Computed values

Within HSE06 hybrid DFT, YSCl (Pmmn, #59) is found to have a computed band gap of 3.91 eV.
Within a Pourbaix diagram (r²SCAN, with tabulated energies of ions and oxides), MnFe$_{2}$Co$_{3}$ (P4/mmm, #123) (pH: 7) is found to have a ΔG$_{pbx}$ (pH 7, 1.23 V) of 3.25 eV/atom, an atomic fraction lost to dissolution or gas evolution at pH 7 and 1.23 V (excluding O and H) of 0.00 % and a V(O-containing solid products)/V(parent) at pH 7, E = 1.23 V of 2.4.
Within HSE06+D3, ZrOTe (P4/nmm) is found to have an isotopically pure mean κ$_{L}$ at 300 K (HSE06, BTE) of 11.73 W/mK.
FeCoP (Pnma, #62) was studied in r2SCAN meta-GGA, where its largest atomic magnetic moment equals 2.15 μ_B, its saturation magnetization equals 0.78 T and its energy by which FM order is favored over the best competing order equals 32 meV per magnetic atom.
LuScN$_{2}$ (R$\bar{3}$m, #166) was studied in ensemble Monte Carlo (on r²SCAN's valleys corrected by HSE06) (remark: with imaginary phonons left out), where its μ$_{e}$ along the field (Monte Carlo) equals 1100 cm²/Vs, its electron ⟨E⟩ at 100 kV/cm equals 0.112 eV, its average electron velocity over the first 50 nm at 100 kV/cm equals 2.01 10⁷ cm/s and its electron drift velocity at 100 kV/cm equals 2.22 10⁷ cm/s.
Within r2SCAN meta-GGA, Ag$_{2}$InAlO$_{4}$ (P$\bar{3}$m1, #164) is found to have a lattice contribution to the thermal conductivity at 300 K, maximized over direction (Boltzmann equation, r2SCAN functional) of 17.88 W/mK and an increase in κ$_{L}$ from natural abundance to isotopically pure at 300 K in r2SCAN of 0.73 %.
Zn$_{3}$InGaO$_{6}$ (R3m, #160) (temperature: 300) was studied in Boltzmann equation in PET-MAD, on a structure that the potential relaxed and DFT didn't, where its coherence (tunnelling) conductivity normalised to total κ$_{L}$ at 300 K (BTE, MLIP force constants) equals 1.02 %, its proportion of heat-carrying phonon scattering due to 4-phonon interactions at 300 K (Peierls-Boltzmann equation, machine-learning force field) equals 8.8 %, its cutoff MFP giving half of the total lattice thermal conductivity at 300 K by the BTE with a machine-learned force field equals 118.9 nm, its a-axis lattice thermal conductivity at 300 K (BTE, machine-learned potential) equals 27.84 W/mK, its κ$_{L}$ along b at 300 K (BTE, MLIP) equals 27.84 W/mK and its c-axis κ$_{lat}$ at 300 K from Boltzmann transport with a machine-learned force field equals 13.91 W/mK.
Bi12ZrO20 (I23) was studied in r²SCANh, where its formation enthalpy equals -1.45 eV/atom.
Within r²SCANh, TaSbO$_{4}$ (Pnna, #52) is found to have a high-frequency dielectric constant ε$_{∞}$ of 4.99, a min. optical phonon freq. (Γ point) of -36 cm⁻¹ and a highest phonon frequency at Γ with the non-analytical term correction of 956 cm⁻¹.
Within Meep, on r²SCAN+U with the gap of HSE06, Gd3CuO6 (P-1) (gap: HSE06, wavelength: 419, period: 114, width: 34, height: 172) is found to have a wire-grid polarization extinction ratio (PER) at 419 nm of 8.1 dB and a wire-grid pass-axis transmission (419 nm) of 81 %.
CaAl$_{4}$(103) surface (I4/mmm, #139) was studied in r2SCAN meta-GGA, where its surface energy σ equals 0.82 J/m^2.
Within r2SCAN meta-GGA, SnSi$_{3}$(102) surface (P$\bar{4}$m2, #115) (remark: may be polar) is found to have a surface energy σ of 1.13 J/m^2.
Within HSE06 hybrid DFT, MgIn$_{2}$O$_{4}$ (Imma, #74) is found to have a computed smallest direct gap of 3.01 eV.
chrysoberyl-type BeCr$_{2}$O$_{4}$(101) surface was studied in r²SCAN+U, where its surface energy σ equals 2.13 J/m^2.
Within DD-r²SCANH with spin-orbit coupling, rhombohedral LaAlO$_{3}$ (R$\bar{3}$c, #167) is found to have a minimum direct energy gap less the fundamental gap with the dielectric-dependent hybrid DD-r²SCANH of 0.00 eV.
Within Boltzmann equation in r²SCAN+rVV10, BaSrMgP2 (Cmc21) (temperature: 300) is found to have an orientation-averaged phonon thermal conductivity at 300 K from r²SCAN Boltzmann transport calculations of 3.28 W/mK, a minimum over directions of the lattice thermal conductivity κ$_{l}$ at 300 K from r2SCAN Boltzmann transport of 2.38 W/mK, a κ$_{L}$,max/κ$_{L}$,min at 300 K (r2SCAN, BTE) of 1.84, a mean fractional phonon linewidth at T = 300 K from r²SCAN Boltzmann transport calculations of 1.54 % and a relative coherence contribution to the lattice thermal conductivity at 300 K (BTE, r2SCAN) of 3.44 %.
Within HSE06 hybrid DFT, KGeIO$_{6}$ (P312, #149) is found to have a total magnetic moment per atom of 0.00 μB/atom.
Within r²SCAN+rVV10, Sb4Te3 (R-3m) is found to have a bulk modulus B of 34 GPa.
Nb$_{4}$V$_{2}$Si$_{5}$ (Ibam, #72) was studied in r2SCAN meta-GGA, where its spread of the SC gap Δ(k) over the FS (r2SCAN, incl. any SOC correction) equals 44 %, its clean-limit London penetration depth (r2SCAN, with any spin-orbit correction) equals 91 nm, its intrinsic coherence length ξ$_{0}$ (r²SCAN, SOC-corrected where applicable) equals 69 nm, its electron–phonon coupling constant times mean square phonon energy (r2SCAN, including any spin–orbit correction) equals 417 meV² and its logarithmic moment ω$_{log}$ of the Eliashberg spectral function at the r2SCAN level, after any spin-orbit correction equals 23.4 meV.
Within r2SCAN meta-GGA, Rh5Pt2 (C2/m) is found to have a bulk modulus B of 280 GPa.
Within r2SCAN meta-GGA, CuRh2Te4 (C2/m) is found to have a formation enthalpy of -0.35 eV/atom.
ZnSc$_{2}$S$_{4}$ thiospinel was studied in r²SCAN+rVV10, where its r2SCAN phonon thermal conductivity in the a direction at 300 K from Boltzmann transport theory equals 9.62 W/mK, its phonon thermal conductivity along b at 300 K from r²SCAN Boltzmann transport calculations equals 9.62 W/mK, its c-axis κ$_{lat}$ at 300 K from first-principles Boltzmann transport (r²SCAN) equals 9.62 W/mK, its κ-weighted median phonon MFP (r2SCAN, BTE, 300 K) equals 142.3 nm, its isotopically pure average lattice thermal conductivity at 300 K (r2SCAN, BTE) equals 9.72 W/mK and its four-phonon contribution to the total scattering rate of heat-carrying phonons at 300 K (BTE, r2SCAN) equals 6.0 %.
Mg$_{2}$AsN$_{3}$ (Cmc2$_{1}$, #36) was studied in HSE06 hybrid DFT, where its cell volume per atom equals 11.9 Å^3/atom.
Experiment gives Bi2TeSe2 (R-3m) a thermal conductivity of 1.45 W/(m K) (n-type). Bi2TeSe2 (R3m) was studied in Boltzmann equation in r²SCAN+rVV10, where its relative coherence contribution to the lattice thermal conductivity at 300 K (BTE, r2SCAN) equals 7.58 %, its κ$_{L}$,max/κ$_{L}$,min at 300 K (r2SCAN, BTE) equals 3.11, its vdW-corrected r2SCAN phonon thermal conductivity κ$_{ph}$ in the direction of poorest heat conduction at 300 K equals 0.70 W/mK, its average frequency-normalised phonon broadening at 300 K from r2SCAN including dispersion interactions equals 3.7 % and its orientation-averaged phonon thermal conductivity at 300 K from r²SCAN Boltzmann transport calculations equals 1.68 W/mK.
Within r²SCAN+rVV10, BeZnGe2As4 (I-42m) is found to have a κ-weighted median phonon MFP (r2SCAN, BTE, 300 K) of 262.4 nm, a four-phonon contribution to the total scattering rate of heat-carrying phonons at 300 K (BTE, r2SCAN) of 7.8 % and a κ$_{L}$ enhancement of the isotopically pure crystal over natural abundance at 300 K in r2SCAN with van der Waals interactions of 5.4 %.
Sr$_{2}$Rh$_{12}$Sn$_{7}$ (P$\bar{6}$, #174) was studied in r2SCAN meta-GGA, where its total magnetic moment per atom equals 0.00 μB/atom.
TbTiO$_{3}$F (P2$_{1}$/c, #14) was studied in r2SCAN meta-GGA, where its cell volume per atom equals 11.9 Å^3/atom.
Within a fit to the RPA's screening (on r²SCAN's bands), SiS (Cmcm, #63) is found to have a screening parameter of 1.18 Å⁻¹.
Sr$_{3}$Zn$_{2}$P$_{4}$ (C2/m, #12) was studied in r2SCAN meta-GGA, where its total magnetic moment per atom equals 0.00 μB/atom.
Zr3Nb2Ge3 (P63/mcm) was studied in r2SCAN meta-GGA, where its r2SCAN square-wire resistivity ρ (w = 8 nm, T = 300 K, any SOC correction included) equals 40.8 μΩ·cm, its r2SCAN Drude scattering time τ of electrons at 300 K, including any SOC correction equals 10.8 fs, its electrical resistivity due to phonon scattering at 77 K in the Ziman approximation, using r2SCAN with any correction for spin-orbit interaction equals 9.09 μΩ·cm, its Drude plasma frequency from r2SCAN, SOC-corrected where applicable equals 2.71 eV, its temperature coefficient of the phonon-limited resistivity at 300 K (r2SCAN, with any spin-orbit correction) equals 0.366 % per K and its ratio of worst-direction to best-direction resistivity in r2SCAN, after any SOC correction equals 3.31.
TiPtZn$_{2}$ (F$\bar{4}$3m, #216) was studied in r2SCAN meta-GGA, where its volumetric mass density equals 10.66 g cm⁻³, its formation energy with respect to competing phases equals 10 meV atom⁻¹, its cohesion energy equals 3.91 eV/atom and its density of states at the Fermi level equals 0.38 per eV per atom.
Within r²SCAN+rVV10, Cd$_{4}$ZnSe$_{5}$ (I$\bar{4}$, #82) (temperature: 300) is found to have a c-axis κ$_{lat}$ at 300 K from first-principles Boltzmann transport (r²SCAN) of 4.07 W/mK.